{"formula": "rutile WO2", "sg": "P42/mnm", "case": "+0.8% biaxial strain in the (001) plane", "xc": "PET-MAD-S 1.6 (machine-learned potential)", "V/N [Å³ per atom]": 11.1, "lab value": "unstrained WO2 (P21/c): volume 11.09 Å³/atom (diffraction)"}
{"formula": "MgZn2O3", "sg": "P3m1", "case": "at 4 GPa", "xc": "GW (G0W0 from PBE)", "calculated band gap [eV]": 2.80, "lab value": "MgZn2O3 (alloy, P63mc): band gap 3.99 eV (film, optical transmission)"}
{"formula": "WPt", "sg": "No. 123", "case": "uniaxially strained by -1.5% along [110]", "xc": "EAM (force field)", "remark": "without LO-TO splitting", "highest Γ-point phonon frequency [cm-1]": 149}
{"formula": "Al", "case": "starting from the I4/mmm structure", "xc": "PW91", "calculated band gap [eV]": 0.00, "lab value": "band gap 0 eV (a metal, no gap)"}
{"formula": "wurtzite InAs", "xc": "DFT-LDA", "remark": "doubtful", "VRH shear modulus G [GPa]": 26.37, "isotropic Young's modulus in the Voigt–Reuss–Hill (VRH) scheme [GPa]": 68.91, "second-order elastic constant C11 [GPa]": 97.08, "second-order elastic constant C12 [GPa]": 46.65, "second-order elastic constant C13 [GPa]": 32.83, "second-order elastic constant C33 [GPa]": 116.2, "lab value": "InAs (F-43m): shear modulus 28 GPa, Young's modulus 76 GPa (polycrystal)"}
{"formula": "SrSn2Si2", "sg": "P-3m1", "xc": "DFT (PBEsol)", "remark": "doubtful", "DOS within ~0.2 eV of EF [states/eV per atom]": 0.270}
{"formula": "In3As2Sb", "sg": "Cm", "case": "Cm order with 44% unlike pairs", "xc": "MACE-MPA-0 (machine-learned potential)", "VRH shear modulus G [GPa]": 18.15, "isotropic Young's modulus in the Voigt–Reuss–Hill (VRH) scheme [GPa]": 48.11, "polycrystalline Poisson's ratio ν (Hill average)": 0.325, "Vickers hardness (empirical model) [GPa]": 2.741, "longitudinal acoustic velocity (polycrystalline average) [km/s]": 3.616, "aggregate shear-wave velocity VS [km/s]": 1.841}
{"formula": "CsCl-type LuAu", "case": "+1% isotropic strain within the (001) plane", "xc": "r2SCAN meta-GGA", "mass per unit volume [g/cm3]": 14.26, "mean nearest-neighbor separation [Å]": 3.042, "smallest first-neighbour distance of lutetium [Å]": 3.042, "d_max from Lu to its first coordination shell [Å]": 3.042}
{"formula": "ordered Sn₁.₅Ge₀.₅C", "sg": "No. 186", "xc": "DFT (PBE)", "DOS within ~0.4 eV of EF [states/eV per atom]": 0.180}
{"formula": "CdMnTe2", "sg": "R3m", "xc": "SevenNet-l3i5 (machine-learned potential)", "remark": "not the ground state", "bulk modulus B [GPa]": 38, "lab value": "Cd0.5Mn0.5Te (alloy, zincblende, F-43m): bulk modulus 40 GPa (ultrasonic)"}
{"formula": "MgZnSi2O6", "sg": "R3", "xc": "DFT (PBEsol)", "frequency of the lowest Γ-point optical mode (negative values denote imaginary frequencies) [cm-1]": 154.2, "mean clamped-ion dielectric constant": 3.490, "n_avg (long-wavelength limit, mean over directions)": 1.868, "optical birefringence (extraordinary minus ordinary)": 0.000}
{"formula": "Hg2ZnTe3", "sg": "C2", "xc": "PW91", "remark": "doubtful: the gap is so narrow that the bands may be inverted", "effective mass of electrons [mₑ]": 0.23}
{"formula": "alpha-SnO", "sg": "No. 129", "case": "-1.5% isotropic strain within the (001) plane", "xc": "DFT-LDA", "density of states at the Fermi level [states/eV per atom]": 0.027}
{"formula": "BiSbS3", "sg": "C2", "xc": "DFT (PBEsol)", "orientationally averaged effective hole mass (harmonic average) [mₑ]": 0.621}
{"formula": "Au₄Cu₂Pd₃In₃", "sg": "No. 156", "xc": "MACE-MPA-0 (machine-learned potential)", "frequency of the lowest Γ-point optical mode (negative values denote imaginary frequencies) [cm-1]": 29.33}
{"formula": "LaRe₂SiC", "sg": "No. 63", "xc": "PET-OMat-S (machine-learned potential)", "V/N [Å³ per atom]": 16.6}
{"formula": "MoReTe₄", "sg": "No. 8", "xc": "PBE+D3(BJ)", "DOS within ~0.2 eV of EF [states/eV per atom]": 0.443}
{"formula": "NbMoC", "sg": "No. 129", "xc": "DFT (PBEsol)", "DOS within ~0.2 eV of EF [states/eV per atom]": 0.509}
{"formula": "Ta₄MnS₈", "sg": "No. 194", "case": "+2.4% isotropic strain within the (0001) plane", "xc": "DFT (PBE)", "V/N [Å³ per atom]": 19.3}
{"formula": "CoTe", "sg": "No. 194", "case": "cell parameters taken from CrTe", "xc": "DFT-LDA", "DOS within ~0.2 eV of EF [states/eV per atom]": 2.118, "mean magnitude of the group velocity on the Fermi surface [10⁵ m/s]": 1.758, "spin polarization ratio near the Fermi energy [%]": -55.67, "highest spin moment of any atom [Bohr magnetons]": 1.240}
{"formula": "WO₂F₂", "sg": "No. 26", "case": "+2% isotropic strain within the (100) plane", "xc": "rev-vdW-DF2", "strain energy [meV atom⁻¹]": 6.687, "average in-plane stress (σxx + σyy)/2 (tensile > 0) [GPa]": 2.850}
{"formula": "ZnGa2S4", "sg": "P-42m", "xc": "PBE+D3(BJ)", "V/N [Å³ per atom]": 20.4}
{"formula": "Mo₆TlTe₈", "sg": "No. 148", "xc": "PET-OMat-S (machine-learned potential)", "bulk modulus B [GPa]": 39}
{"formula": "wurtzite BeO", "case": "-1% isotropic strain within the (0001) plane", "xc": "r2SCAN meta-GGA", "strain energy [meV atom⁻¹]": 2.495, "average in-plane stress (σxx + σyy)/2 (tensile > 0) [GPa]": -5.707}
{"formula": "MnBi₂Se₄", "sg": "No. 12", "xc": "DFT (PBEsol)", "V/N [Å³ per atom]": 25.5}
{"formula": "FeSe", "sg": "No. 129", "case": "uniaxial ε_[110] = +3%, ε⊥ = 0", "xc": "optB88-vdW", "remark": "doubtful", "DOS within ~0.2 eV of EF [states/eV per atom]": 0.775, "mean magnitude of the group velocity on the Fermi surface [10⁵ m/s]": 2.305, "uniaxial normal stress (compression negative) [GPa]": 4.364}
{"formula": "Cu7Co", "sg": "Pmmm", "xc": "DFT (PBE)", "DOS within ~0.2 eV of EF [states/eV per atom]": 0.592, "spin polarization ratio near the Fermi energy [%]": -44.58, "highest spin moment of any atom [Bohr magnetons]": 1.510}
{"formula": "VSSe", "case": "2D sheet", "xc": "DFT (PBEsol)", "work function Φ [eV]": 5.70}
{"formula": "ordered Mg₀.₈Cd₀.₂Te", "sg": "No. 160", "xc": "PBE+D3(BJ)", "calculated minimum direct band gap [eV]": 1.851}
{"formula": "Mn₂AsCl", "sg": "No. 99", "case": "+1.2% isotropic strain within the (001) plane", "xc": "DFT-LDA", "remark": "doubtful", "DOS within ~0.4 eV of EF [states/eV per atom]": 0.415}
{"formula": "MoSeTe", "sg": "No. 186", "case": "P = 2 GPa", "xc": "GW (G0W0 from LDA)", "remark": "doubtful", "calculated minimum direct band gap [eV]": 1.415}
{"formula": "InPt₂", "sg": "No. 227", "xc": "DFT (PBE)", "polycrystalline Poisson's ratio ν (Hill average)": 0.407, "longitudinal acoustic velocity (polycrystalline average) [km/s]": 3.532, "aggregate shear-wave velocity VS [km/s]": 1.399, "θD^el [K]": 178.3}